Calculations on intermetallic NiAgCu3 [Imm2] with EAM (force field) yield a shear modulus (Hill average) of 35.03 GPa, a Young's modulus (Hill average) of 95.69 GPa, a Poisson's ratio (Hill average) of 0.366, a longitudinal speed of sound in a polycrystal of 4.290 km/s, a transverse speed of sound in a polycrystal of 1.973 km/s and an elastic Debye temperature of 280.2 K.
Calculations on YInSiGeO7 [P1] with HSE06 yield a calculated band gap of 5.15 eV.
Calculations on scandium sesquisulfide [R-3] with HSE06 yield a calculated smallest direct gap of 2.831 eV. In experiments on Sc2S3 (Fddd), the band gap is 2.53 eV (powder, diffuse reflection spectroscopy).
With GGA-PBEsol, we obtain for rubidium cesium mercury telluride (RbCsHgTe) [F-43m] a calculated smallest direct gap of 2.053 eV.
Calculations on Rh4Sn3Pb5 [P-43m] (+2.4% uniaxial strain along [110], other dimensions held) with GGA-PBEsol yield a calculated band gap of 0.00 eV.
Calculations on YTeO [Cmce] with r²SCAN+D3(BJ) yield a density of states within about 0.4 eV of the Fermi level of 0.183 states/eV per atom.
With HSE06, we obtain for intermetallic Mg4LaCd [P4/mmm] a volume of 25.0 Å³/atom.
With PET-OMat-S+D3(BJ) (machine-learned potential), we obtain for tetradymite-type Bi2Te2Se (+1.5% uniaxial strain along [1-100]) (remark: without LO-TO splitting) a highest zone-center phonon frequency of 151 cm-1. In experiments on unstrained Bi2Te2Se (R-3m), the highest zone-centre phonon is 157.7 cm⁻¹ (8 K, Raman scattering).
Calculations on SrMgAu2Sn [I-4m2] with HISS (remark: without LO-TO splitting) yield a highest zone-center phonon frequency of 217 cm-1.
Calculations on Ba2N2H [C2/c] (-1% biaxial strain in the (001) plane) with HSE06 yield a density of states within about 0.2 eV of the Fermi level of 0.136 states/eV per atom.
With HSEsol, we obtain for intermetallic ScZr4Cd [Cmmm] (remark: doubtful: it relaxed to a cell whose proportions differ from the given one's by over 8%; without LO-TO splitting) a highest zone-center phonon frequency of 214 cm-1.
With r²SCAN, we obtain for intermetallic Pd2Au2Sn [I4/mmm] a density of 14.10 g/cm³, a mean distance to the nearest neighbour of 2.787 Å, a lattice constant a of 3.359 Å, a lattice constant c of 15.15 Å and a mean distance from the Sn site to its 8 nearest neighbours of 2.775 Å.
With PET-OMAD-S (machine-learned potential), we obtain for potassium rubidium telluride (KRbTe) [F-43m] a shear modulus (Hill average) of 6.17 GPa, a Young's modulus (Hill average) of 15.80 GPa, an elastic constant C11 of 21.22 GPa, an elastic constant C12 of 7.35 GPa, an elastic constant C44 of 5.71 GPa and a Poisson's ratio (Hill average) of 0.280.
With r²SCAN, we obtain for ordered In0.6Al0.4P [I-4m2] (+1% biaxial strain in the (001) plane) a calculated band gap of 1.64 eV. Experiment gives In0.6Al0.4P (alloy, P63mc) a band gap of 2.23 eV (nanostructure, 300 K, photoluminescence).
With HSE06, we obtain for rock-salt tantalum monocarbide (-1% biaxial strain in the (110) plane) a lowest optical phonon at the zone centre (negative if imaginary) of 569.4 cm⁻¹.
With r²SCAN, we obtain for ordered Pb2SnSTe1.5Se0.5 [C2] a highest zone-centre vibration of the computed cell of 174.1 cm⁻¹.
Calculations on YLu5Al2O2 [I4/mmm] with r²SCAN yield a volume of 19.5 Å³/atom.
Calculations on lutetium orthoniobate [Cmcm] with r²SCAN+D3(BJ) yield a formation energy of -3.26 eV/atom.
With HSE06, we obtain for lithium barium silver antimonide (LiBa2AgSb2) [P-6m2] a volume of 31.8 Å³/atom.
Calculations on AgZn2BO4 [I-42m] with PET-OMat-S (machine-learned potential) yield a bulk modulus of 143 GPa.
Calculations on ZrPt2S2Se4 [P3m1] (+4.5% shear strain between [11-20] and [1-100]) with rVV10 (remark: without LO-TO splitting) yield a highest zone-center phonon frequency of 299 cm-1.
Calculations on Y4Te3SeS3 [C2] with r²SCAN yield a lattice constant a of 6.800 Å, a lattice constant b of 13.91 Å, a lattice constant c of 6.816 Å, a density of 4.844 g/cm³, a mean distance to the nearest neighbour of 2.762 Å and a β of the conventional cell of 103.8 °.
With MACE-MPA-0+D3(BJ) (machine-learned potential), we obtain for alpha-ZnP2 [P43212] a volume of 19.3 Å³/atom. In the lab, it shows a volume of 19.82 Å³/atom (diffraction).
With HSE06, we obtain for ordered YSc0.5In0.5N2 [P4/mmm] (-1.5% biaxial strain in the (001) plane) a calculated band gap of 0.85 eV.